With r²SCAN+rVV10, we obtain for Ag3Cs2Br7 (Pm) a formation energy of -0.88 eV/atom.
With r²SCAN+rVV10, we obtain for In2(CH3)4(B12H12) (P-1) a formation energy of -0.16 eV/atom.
With r2SCAN, we obtain for HfO (P-62m) a formation energy of -2.79 eV/atom.
With r2SCAN, we obtain for L12 Pd3Y (Pm-3m) a formation energy of -0.88 eV/atom. Measurements on it find a formation enthalpy of -316 kJ/mol (give or take 0.067, by direct synthesis calorimetry).
With r2SCAN, we obtain for VLa2LiO6 (P21/c) a formation energy of -3.20 eV/atom.
With r2SCAN, we obtain for Tl3BaInI6 (I4mm) a formation energy of -1.05 eV/atom.
Calculations on HfZr2Co (Cmcm) with r2SCAN yield a formation energy of -0.14 eV/atom.
With r2SCAN, we obtain for KLi2P (Pmmn) a formation energy of -0.67 eV/atom.